Calculated properties

* xenotime-type LuPO$_4$: PET-OMat-S (machine-learned potential) mean lattice thermal conductivity at 300 K 11.44 W/(m K), lattice thermal conductivity across the c axis at 300 K 9.811 W/(m K), lattice thermal conductivity along the c axis at 300 K 14.69 W/(m K), mean lattice thermal conductivity at 300 K with a single isotope of each element 11.46 W/(m K); vs experiment: thermal conductivity 11.97 W/(m K) (polycrystal, 98% dense, 293 K, from thermal diffusivity and specific heat)